Computed values

When the (11-20) face of ordered In0.5Al0.5P [R3m] (4.0 Å film) is calculated with hybrid DFT (HSE06), the computed direct gap Eg,dir is 2.941 eV. As measured, In0.5Al0.5P (zincblende random alloy, F-43m) has a smallest direct gap of 2.6 eV (film, low-temperature optical absorption).

When the (11-20) face of ZnBeO2 [P3m1] (5.9 Å film) is calculated with HSE06@PBE, the computed direct gap Eg,dir is 4.319 eV.

We ran r2SCAN+rVV10 on NiCoSi2 [P4/mmm] and found that its D(E) averaged from about 0.2 eV below to about 0.2 eV above EF is 0.482 states/eV per atom and its average band velocity magnitude at EF is 4.298 10⁵ m/s.

We ran PBE+D3 on InAl5P4As2 [Cm] and found that its hole conductivity effective mass (directional harmonic mean) is 0.277 m_0 and its In3P2As–Al3P2As mixing energy (Cm endmembers as reference) is 19.99 meV/atom.

When a neutral Bi antisite on the Se site (site 6 of 6) in a sheet of Bi3SbSe6 (20-atom cell) is calculated with DFT-LDA (remark: doubtful), the work function φ is 5.37 eV.

We ran DFT (PBEsol) on a Cd dopant on an Al site in AlWNbC [P6_3mc] (1 in 8) and found that its substitution energy E_sub is 0.94 eV.

We ran DFT-LDA on InAlO3 [R3c] and found that its electron effective mass m* is 0.27 m_0.

We ran HSE06@PBE on a (10-10) film of MgTe (about 12 Å thick, with S for the outermost Te) and found that its conduction band minimum below the vacuum level is 3.09 eV.

When a neutral native Zr interstitial in ordered Hf0.5Zr0.5Se2 [P-3m1] (24-atom cell, from the pure elements) is calculated with rev-vdW-DF2 (remark: doubtful: it includes the strain energy of another functional's geometry), the formation energy E_f is -1.21 eV.

When TiHfGe2Si2 [F222] is calculated with DFT (PBEsol), the D(E) averaged from about 0.2 eV below to about 0.2 eV above EF is 0.360 states/eV per atom.

When the (11-20) face of ordered In0.5Ga0.5As [P3m1] (8.3 Å film) is calculated with DFT (PBEsol), the mean nearest-neighbor separation is 2.483 Å, the separation of the film's two opposite outermost atomic planes is 6.981 Å and the shortest interatomic distance d_min is 2.414 Å.

We ran RPBE on the (0001) surface of Ag3Cd [P63/mmc] (7.2 Å film) (remark: doubtful) and found that its D(E) averaged from about 0.2 eV below to about 0.2 eV above EF is 0.279 states/eV per atom.

We ran DFT (r2SCAN) on the (110) face of chalcopyrite GaCuS2 (11.3 Å film) and found that its computed bandgap is 1.71 eV. When bulk GaCuS2 (I-42d) is measured, the band gap is 2.33 eV.

When neutral H in an interstitial position in Ag2Na [Fd-3m] (24-atom cell) is calculated with DFT (PBEsol), the D(E) averaged from about 0.4 eV below to about 0.4 eV above EF is 0.264 states/eV per atom.

We ran RPBE on the (10-10) surface of MoNbAs2 [P-3m1] (8.6 Å film) and found that its work function φ is 4.45 eV.

We ran PET-OMAD-S (machine-learned potential) on the (001) face of PtZrSi [Pnma] (7.6 Å film) and found that its surface formation energy is 2.37 J/m².

When a neutral native Ge interstitial in ordered PtGe0.5Si0.5 [Pmc2_1] (32-atom cell, from the pure elements) is calculated with MACE-MPA-0 (machine-learned potential) (remark: doubtful), the formation energy E_f is 3.46 eV.

When ordered Sn0.75Si0.25 [P-4m2] is calculated with DFT (PBEsol), the cell volume per atom is 24.1 Å³ per atom.

We ran HSE06@PBE on the (11-20) face of GaAl2P2As [P3m1] (7.8 Å film) and found that its VBM depth below vacuum is 5.89 eV.

We ran DFT (r2SCAN) on a neutral Si antisite on the Ge site (site 2 of 2) in SnGeSiN4 [Pm] (28-atom cell, from the pure elements) and found that its formation energy E_f is -2.50 eV.

When a neutral O vacancy (next to 4 Zn) in ordered Mg0.5Zn0.5O [P3m1] (32-atom cell) is calculated with hybrid DFT (HSE06), the computed maximum gap around the Fermi energy is 3.130 eV and the computed highest occupied to lowest unoccupied eigenvalue gap is 3.130 eV. Experimentally, Mg0.5Zn0.5O (alloy, P63mc) has a band gap of 4.5 eV (film).

We ran DFT-LDA on neutral H in an interstitial position in Ti5Ge3 [P6_3/mcm] (32-atom cell) and found that its D(E) averaged from about 0.4 eV below to about 0.4 eV above EF is 0.828 states/eV per atom.

When the (111) face of face-centered cubic Ba (14.3 Å film) is calculated with DFT (r2SCAN), the mean nearest-neighbor separation is 4.467 Å, the separation of the film's two opposite outermost atomic planes is 10.94 Å and the shortest interatomic distance d_min is 4.467 Å.

We ran PBEsol+D3(BJ) on a Si dopant on a N site in LiH2N [Fddd] (12.5% Si) and found that its total spin magnetic moment of the cell is 1 μB and its largest on-site spin moment is 0.243 μB.

When a sheet of FeBr3 [R-3] (1 layer) is calculated with DFT (PBE), the net spin moment is 1.25 μB/atom.

We ran MS2 on the (100) surface of PbGeSSe [Pmn21] (8.0 Å film) and found that its conduction band minimum below the vacuum level is 3.71 eV.

When the (010) face of SnGe2 [Imm2] (6.4 Å film, hydrogen-capped) is calculated with PBE+D3, the computed direct gap Eg,dir is 0.754 eV.

We ran DFT (PBEsol) on a neutral O vacancy (site 7 of 16) in Mo4SrBa3O16 [P1] (24-atom cell) and found that its average outward movement of the atoms coordinating the defect site is 0.103 Å and its largest atomic shift in the host crystal is 0.295 Å.

We ran DFT (PBE) on the (001) face of ordered Mg0.5Zn0.5 [C2/m] (18.4 Å film) and found that its surface formation energy is 0.73 J/m².

We ran rev-vdW-DF2 on a sheet of CrTiTe4 [C2/m] (1 layer) and found that its work function φ is 5.09 eV.

When a (11-20) film of GaAlAs2 (about 10 Å thick ({110} on the underlying cubic axes), with Sb for the outermost As) is calculated with DFT (PBE), the mean nearest-neighbor separation is 2.492 Å, the vertical height h between the lowest and highest atoms is 9.119 Å and the substituent–host nearest-neighbor distance in the film is 2.601 Å.

When GaAl2As3 [Imm2] is calculated with DFT (PBE), the computed bandgap is 1.19 eV.